DFT results

InCuCs$_2$I$_6$ in No. 225, at 1 GPa
functional: r²SCAN
wavenumber of the lowest-lying optical phonon at the Brillouin zone centre (negative if imaginary): -55.29 1/cm

SrCaZrTiO6 in I-4, +1% uniaxial strain along [100]
functional: LDA
calculated electronic band gap: 2.9 eV

vacancy-ordered double perovskite PbCs$_2$Cl$_6$ in No. 225, +2.25% uniaxial strain along [111], other dimensions held
functional: PBE
remark: doubtful
harmonic average of the effective mass of holes over crystal directions: 2.213 mₑ

TiZrHf$_2$O$_8$ in No. 8
functional: r²SCAN
V/N: 13 Å³/atom

Se in No. 51
functional: vdW-DF2
remark: doubtful
mean Fermi velocity ⟨v$_F$⟩: 8.808 10⁵ m/s

Ir$_3$Mo$_3$Ge$_2$Si in No. 174, on the lattice of Mo3Co3Ge2Si
functional: PBE
electronic DOS in a window of about ±0.2 eV centered on the Fermi energy: 0.809 states/eV per atom

wurtzite ZnTe in No. 186
functional: MACE-MPA-0 (machine-learned potential)
V/N: 30 Å³/atom
lab value: volume 27.59 Å³/atom (diffraction)

ZnO in F-43m, -1.5% biaxial strain in the (111) plane
functional: PBEsol
harmonic average of the effective mass of holes over crystal directions: 0.352 mₑ
strain energy per atom: 4.212 meV per atom
direction-averaged in-plane stress σ$_{ip}$ (positive for tension): -3.634 GPa
lab value: unstrained ZnO (wurtzite, P63mc): hole mass 0.59 m_e (single value)

Ta2MoCo9 in R-3m, +1.6% uniaxial strain along [0001], other dimensions held
functional: EAM (force field)
strain energy per atom: 3.062 meV per atom
applied uniaxial stress (σ > 0 for tension): 4.920 GPa

CuAl in No. 123, -2.25% uniaxial strain along [110], other dimensions held
functional: PBEsol
wavenumber of the lowest-lying optical phonon at the Brillouin zone centre (negative if imaginary): 225.2 1/cm

half-Heusler ZrNiSn in F-43m
functional: PBEsol
mass density: 7.978 g cm⁻³
average nearest-neighbor distance: 2.628 Å
lattice parameter a: 6.070 Å
average of the 8 shortest interatomic distances from the Ni site: 2.628 Å
lab value: density 7.81 g/cm³ (MgAgAs type, X-ray density, X-ray powder diffraction), a = 6.113 Å (high-resolution synchrotron powder diffraction)

Ni$_3$Fe$_2$Mn in No. 47, -1.5% biaxial strain in the (100) plane
functional: PET-OMat-S (machine-learned potential)
strain energy per atom: 5.189 meV per atom
direction-averaged in-plane stress σ$_{ip}$ (positive for tension): -4.899 GPa

ordered Sn$_{0.25}$Si$_{0.75}$ in No. 115, +2.25% uniaxial strain along [110], other dimensions held
functional: PBE
remark: without LO-TO splitting
highest-frequency Γ mode without LO–TO splitting: 428 1/cm

ordered PdSe$_{1.5}$S$_{0.5}$ in No. 4, -1.5% biaxial strain in the (001) plane
functional: rev-vdW-DF2
direction-averaged in-plane stress σ$_{ip}$ (positive for tension): -1.536 GPa

TiHfSr$_2$O$_6$ in No. 25
functional: r²SCAN
remark: doubtful
harmonic average of the effective mass of holes over crystal directions: 1.337 mₑ

Bi$_5$Sb$_3$Te$_{12}$ in No. 6
functional: GFN1-xTB (tight binding)
remark: doubtful: it relaxed to a cell whose proportions differ from the given one's by over 8%
V/N: 28 Å³/atom